DFT results

MgGa2O4 (magnesium gallate) (R3m, #160) by DFT-PBE (remark: doubtful: it includes the strain energy of another functional's geometry) => formation energy per atom -2.08 eV per atom
GaAlO3 (R3m) by DFT-PBEsol => formation energy per atom -2.51 eV per atom
InGa3Se3S (P3m1, #156) by r2SCAN+rVV10 => formation energy per atom -0.67 eV per atom
HfTaMoSi6 (P2, #3) by PW91 (remark: doubtful: it includes the strain energy of another functional's geometry) => formation energy per atom -0.44 eV per atom
xenotime-type lutetium phosphate by PBE+D3(BJ) (remark: doubtful: it includes the strain energy of another functional's geometry) => formation energy per atom -2.99 eV per atom; vs experiment: formation enthalpy = -3.378 eV/atom (powder, 298.15 K, oxide-melt solution calorimetry)
AuVTe2 (P-3m1, #164) by PET-OMat-S (machine-learned potential) (remark: not the ground state) => formation energy per atom -0.12 eV per atom
Fe2Co5Ni3 (P3m1) by DFT-PBEsol => formation energy per atom 0.04 eV per atom
Ga2AsSb (P3m1) by PET-MAD-S 1.6 (machine-learned potential) => formation energy per atom -0.30 eV per atom
NbWS4, freestanding sheet by DFT-PBEsol => formation energy per atom -1.01 eV per atom
BiTaC2 (P3m1, #156) by PBE+D3(BJ) => formation energy per atom 0.76 eV per atom
Pt2AuSn (Fm-3m, #225) by DFT-PBE => formation energy per atom -0.19 eV per atom
Cd2SnMgS4 (Pmm2) by DFT-PBE => formation energy per atom -0.68 eV per atom
B2 MnPd (Pm-3m, #221) by RPBE (remark: not the ground state) => formation energy per atom -0.28 eV per atom
half-Heusler TiNiSi by DFT-PBEsol => formation energy per atom -0.81 eV per atom
BaPbTi2O6 (Pmm2, #25) by DFT-PBE => formation energy per atom -2.68 eV per atom
Cd3ZnPbSeTe4 (C222) by DFT-PBE => formation energy per atom -0.40 eV per atom
Ti2V3Mo3 (Pmm2) by PET-OMat-S (machine-learned potential) => formation energy per atom -0.05 eV per atom
PbMgSeTe (P3m1, #156) by r2SCAN+rVV10 => formation energy per atom -0.72 eV per atom
ordered W0.5Mo0.5O3 (Cmmm, #65) by LAK (remark: doubtful: it includes the strain energy of another functional's geometry) => formation energy per atom -2.19 eV per atom
ScCu3In2O6 (C2/m, #12) by DFT-PBE => formation energy per atom -1.54 eV per atom
BaSrZr2O6 (Imm2, #44) by MACE-MPA-0+D3(BJ) (machine-learned potential) => formation energy per atom -3.47 eV per atom
CaGe2 (calcium digermanide) (P-3m1, #164) by DFT-r2SCAN => formation energy per atom -0.53 eV per atom
Ta3NbP4 (Pmm2) by SCAN (remark: doubtful: it includes the strain energy of another functional's geometry) => formation energy per atom -0.95 eV per atom
BaPb3S2Se2 (R-3m, #166) by DFT-PBE => formation energy per atom -0.90 eV per atom